DFT results

| compound | symmetry | case | measured | method | remark | result |
|---|---|---|---|---|---|---|
| Nb24Te7Br | Pmmm | middle pair | - | r²SCAN | - | DOS within ~0.4 eV of E_F 0.527 states/eV per atom |
| LaRhAl2 | - | slab model of the (001) surface, thickness: approx. 11 Å, indexing: ordered cell | - | mTASK | - | theoretical band gap E_g 0.00 eV |
| Ir3RhAl4 | I4/mmm | - | - | HSE12 | - | theoretical band gap E_g 0.00 eV |
| CaYAuGe | F-43m | substitutional Ga on the Ge site, site fraction 1/8 | - | TM | - | DOS within ~0.4 eV of E_F 0.336 states/eV per atom |
| MgPtCu4 | F-43m | In substituting for Mg, 1 in 4 | - | r2SCAN+SOC | doubtful | substitution energy E_sub 0.61 eV |
| TiVCoAl | F-43m | - | - | GGA-PBEsol | - | bulk modulus B_0 165 GPa |
| Ba2MgF6 | P-3m1 | - | - | GGA-PBEsol | - | single-crystal elastic constant C13 57.71 GPa; single-crystal elastic constant C33 124.6 GPa; single-crystal elastic constant C44 37.39 GPa; Poisson's ratio (Voigt–Reuss–Hill average) 0.295; polycrystalline P-wave velocity 4.837 km s⁻¹; isotropic aggregate V_S 2.610 km s⁻¹ |
| NaMnBi | P4/nmm | substitutional Ge on the Bi site, site fraction 1/8 | - | HSE06 | - | theoretical maximum bandgap in the neighbourhood of the Fermi energy 0.536 eV; theoretical occupied-unoccupied gap 0.000 eV |
| Al4GaNP4 | Imm2 | - | - | PET-MAD-S 1.6 (machine-learned potential) | - | bulk modulus B_0 91 GPa |
| Ba2LaRuO6 | R-3 | - | Ba2LaRuO6 (P-1): ordered moment = 1.96 μB (powder, for Ru, neutron diffraction) | r2SCAN+rVV10 | not the ground state | maximum spin magnetic moment on a single atom 1.812 Bohr magnetons |
| germanium selenide | R-3m | 2D sheet, 4L | - | r2SCAN+rVV10 | - | CBM effective mass 0.26 m₀ |
| La6RhSn2 | P-62m | - | - | GGA-PBEsol | - | bulk modulus B_0 52 GPa |
| NbMoW12Al2 | C2/m | - | - | PET-MAD-S 1.6 (machine-learned potential) | - | bulk modulus B_0 222 GPa |
| CaMgTaN3 | P2_1/m | - | - | HSE06 | - | ΔH_f -1.21 eV per atom |
| V3Ru2Fe2 | - | (0001) film, about 12 Å thick (on the ordered crystal's own axes), with Cu for the outermost Fe | - | r²SCAN | doubtful: the cells may be in different spin or electronic states, so their differences needn't come from the stated change | DOS within ~0.2 eV of E_F 0.737 states/eV per atom; spin polarisation near the Fermi level -23.49 % |
| FeNi2 | P-62m | neutral Fe vacancy (site 1 of 2), 27-atom supercell | - | r2SCAN+rVV10 | - | DOS within ~0.4 eV of E_F 0.777 states/eV per atom; spin polarisation near the Fermi level -65.50 %; net magnetic moment of the simulation cell (spin only) 35.74 Bohr magnetons; maximum spin magnetic moment on a single atom 3.155 Bohr magnetons |